[rev-vdW-DF2] TiSi (space group Pnma), (101) surface, outer planes as cut: Ti/Ti/TiSi/Si at depths of 0.0/0.4/1.4/1.8 Å, axes: 6.5 × 3.6 × 5.0 Å (remark: not checked against measurements): work function Φ = 3.85 eV
[optB88-vdW//rev-vdW-DF2] titanium disilicide (space group Fddd), (113) facet, outer planes as cut: Si/Si/Si/Ti at depths of 0.0/0.2/0.8/1.0 Å, axes: 4.8 × 8.3 × 8.5 Å (remark: not checked against measurements): work function Φ = 4.86 eV [experiment: TiSi2 (Fddd): work function 3.95 eV]
[RPBE] pseudomorphic 2 ML Ag/Ru(0001) (remark: the added element's arrangement is assumed): work function Φ = 4.45 eV
[optB88-vdW//rev-vdW-DF2] vanadium disilicide (space group P6_222), (20-21) facet, outer planes as cut: VSi2/Si/VSi/VSi2 at depths of 0.0/0.6/0.7/1.3 Å (remark: not checked against measurements): work function Φ = 4.35 eV [experiment: VSi2 (P6222): work function 3.2 eV (298 K)]
[rev-vdW-DF2] ZrSi2 (space group Cmcm), (021) surface, outer planes as cut: Zr/Zr/Si/Si at depths of 0.0/0.3/0.9/1.3 Å, axes: 3.7 × 14.8 × 3.7 Å (remark: not checked against measurements): work function Φ = 3.32 eV [experiment: ZrSi2 (Cmcm): work function 3.95 eV]
[PBEsol] tungsten silicide, (2 2 -1) surface plane, C11b structure, unreconstructed, vicinal to (110), second lowest-energy edge termination in PBEsol at midway chemical potentials, whose least coordinated atom is Si with 5 neighbours, stoichiometric (remark: not checked against measurements): work function Φ = 4.49 eV
[r²SCAN] Ir (space group Fm-3m), (211) surface, 15.7 Å slab, relaxed in the 1×1 cell, cut between atomic planes 0.78 Å apart: work function Φ = 5.29 eV [experiment: Ir (fcc, Fm-3m): work function 5.3 eV (polycrystal)]
[RPBE//rev-vdW-DF2] nickel monosilicide (space group Pnma), (011) facet, outer planes as cut: Si2/Ni2/Ni2/Si2 at depths of 0.0/0.8/1.1/1.9 Å, axes: 5.2 × 3.4 × 5.6 Å (remark: not checked against measurements): work function Φ = 4.59 eV [experiment: NiSi (Pnma): work function 4.82 eV]
[optB88-vdW//rev-vdW-DF2] Mo3Si (space group Pm-3n), (211) surface, outer planes as cut: Mo2/Mo2Si2/Mo2/Mo2 at depths of 0.0/0.5/1.0/2.0 Å (remark: not checked against measurements): work function Φ = 4.51 eV
[r²SCAN+rVV10] epitaxial Al monolayer with the in-plane lattice constant of its Cu(111) substrate (remark: the added element's arrangement is assumed): work function Φ = 4.05 eV
[r²SCAN+rVV10] epitaxial Ag monolayer with the in-plane lattice constant of its Pt(111) substrate (remark: the slab's magnetism may be an artefact; the added element's arrangement is assumed): work function Φ = 4.78 eV
[rev-vdW-DF2] cobalt monosilicide (space group P2_13), (201) facet, outer planes as cut: Si/Si/Co/Co at depths of 0.0/0.3/0.4/0.6 Å (remark: not checked against measurements): work function Φ = 4.84 eV [experiment: CoSi (P213): work function 4.87 eV (polycrystal)]
[r²SCAN+rVV10 on rescaled PBEsol geometries] ruthenium monoaluminide (space group Pm-3m), (4 3 -1) surface plane, miscut from (110), without reconstruction (remark: not checked against measurements; run without spin, though a magnetic state lies lower): work function Φ = 4.76 eV
[LDA on rescaled PBEsol geometries] titanium(III) nitride (space group Fm-3m), (331) facet, unreconstructed vicinal with (111) terraces ending in N, next-to-lowest-energy edge termination in PBEsol with chemical potentials halfway between their limits, least coordinated site 2-coordinate N, 0.33 extra N per repeat compared with bulk and terraces (remark: not checked against measurements): work function Φ = 7.68 eV [experiment: TiN (Fm-3m): work function 4.5 eV]
[r²SCAN+rVV10 on rescaled PBEsol geometries] aluminium (space group Fm-3m), (100) facet, reconstruction not included (remark: not checked against measurements): work function Φ = 4.41 eV [experiment: work function 4.2 eV (fcc, single crystal, (100) face)]
[RPBE//rev-vdW-DF2] Ni2Al3 (space group P-3m1), (01-11) surface, outer planes as cut: Ni/Al/Ni/Al at depths of 0.0/0.5/1.1/1.4 Å, axes: 4.0 × 4.0 × 4.9 Å (remark: not checked against measurements): work function Φ = 4.36 eV
[r²SCAN+rVV10//rev-vdW-DF2] dinickel silicide (space group Pnma), (111) facet, outer planes as cut: Si/Si/Ni2/Si at depths of 0.0/0.2/0.4/0.6 Å, axes: 5.0 × 3.7 × 7.0 Å (remark: not checked against measurements): work function Φ = 4.83 eV [experiment: Ni2Si (Pnma): work function 4.94 eV]
[PBEsol] Mn/Mo(110) surface alloy with 0.25 ML Mn in the top layer (remark: the added element's arrangement is assumed): work function Φ = 4.61 eV
[LDA on rescaled PBEsol geometries] nickel disilicide, (110) facet, structure: fluorite (C1), reconstruction: none, vicinal to: (111), terrace termination: full Si-Ni-Si layer, edge termination: lowest in PBEsol energy at mid-range μ, least coordinated atom: Ni (CN 6), composition: stoichiometric (remark: not checked against measurements): work function Φ = 4.81 eV
[r²SCAN+rVV10 on rescaled PBEsol geometries] CoSi2, (153) surface, fluorite structure, unreconstructed, terrace ending in a whole Si-Co-Si layer, vicinal to (111), third lowest-energy edge termination in PBEsol at midway chemical potentials, whose least coordinated atom is Co with 4 neighbours, with 1 fewer Si atom per period than the crystal and its terraces would have (remark: not checked against measurements): work function Φ = 4.54 eV
[RPBE//rev-vdW-DF2] platinum dialuminide (space group Fm-3m), (221) facet, outer planes as cut: Pt/Al2/Pt/Al2 at depths of 0.0/0.5/1.0/1.5 Å (remark: not checked against measurements): work function Φ = 4.21 eV
[RPBE] Pt/Rh(111) surface alloy with 0.25 ML Pt in the top layer (remark: the added element's arrangement is assumed): work function Φ = 5.08 eV
[r²SCAN+rVV10//rev-vdW-DF2] CuAl2 (space group I4/mcm), (100) surface, outer planes as cut: Al2/Al2/Cu2/Al2 at depths of 0.0/1.1/2.1/3.0 Å, axes: 6.0 × 6.0 × 4.9 Å (remark: not checked against measurements): work function Φ = 4.50 eV
[PBEsol] Sb/Ta(110) surface alloy with 0.25 ML Sb in the top layer (remark: the added element's arrangement is assumed): work function Φ = 4.26 eV
[RPBE//rev-vdW-DF2] RhAl (space group Pm-3m), (100) surface, outer planes as cut: Rh/Al/Rh/Al at depths of 0.0/1.5/3.0/4.5 Å (remark: not checked against measurements): work function Φ = 4.17 eV
[r²SCAN+rVV10//rev-vdW-DF2] scandium monosilicide (space group Cmcm), (010) facet, outer planes as cut: Si/Sc/Sc/Si at depths of 0.0/0.6/2.8/3.3 Å, axes: 4.0 × 9.9 × 3.7 Å (remark: not checked against measurements): work function Φ = 4.92 eV
[rev-vdW-DF2] HfSi (space group Pnma), (011) surface, outer planes as cut: Si2/Si2/Hf2/Hf2 at depths of 0.0/0.7/1.5/2.2 Å, axes: 6.9 × 3.8 × 5.2 Å (remark: not checked against measurements): work function Φ = 5.16 eV
[RPBE//rev-vdW-DF2] nickel monoaluminide (space group Pm-3m), (210) facet, outer planes as cut: Ni/Al/Ni/Al at depths of 0.0/0.6/1.3/1.9 Å (remark: not checked against measurements): work function Φ = 4.41 eV [experiment: NiAl (Pm-3m): work function 4.8 eV (single crystal, (110) face)]
[r²SCAN+rVV10//rev-vdW-DF2] AlMo3 (space group Pm-3n), (110) facet, outer planes as cut: Mo2/Al2/Mo2/Mo2 at depths of 0.0/0.9/1.8/2.6 Å (remark: not checked against measurements): work function Φ = 3.95 eV
[RPBE//rev-vdW-DF2] scandium trialuminide (space group Pm-3m), (110) facet, outer planes as cut: AlSc/Al2/AlSc/Al2 at depths of 0.0/1.4/2.9/4.3 Å (remark: not checked against measurements): work function Φ = 3.52 eV
[r²SCAN] AlIr (space group Pm-3m), (100) facet, relaxed 1×1 slab, thickness 17.9 Å, interlayer spacing at the cut 1.50 Å, one side Al-terminated and the other Ir-terminated: work function Φ (on the side cut with Al outermost) = 4.51 eV, work function Φ (on the side cut with Ir outermost) = 4.74 eV
[RPBE//rev-vdW-DF2] Rh2Si (space group Pnma), (111) facet, outer planes as cut: Rh/Si/Si/Rh at depths of 0.0/0.6/0.8/0.9 Å, axes: 5.5 × 3.9 × 7.4 Å (remark: not checked against measurements): work function Φ = 4.32 eV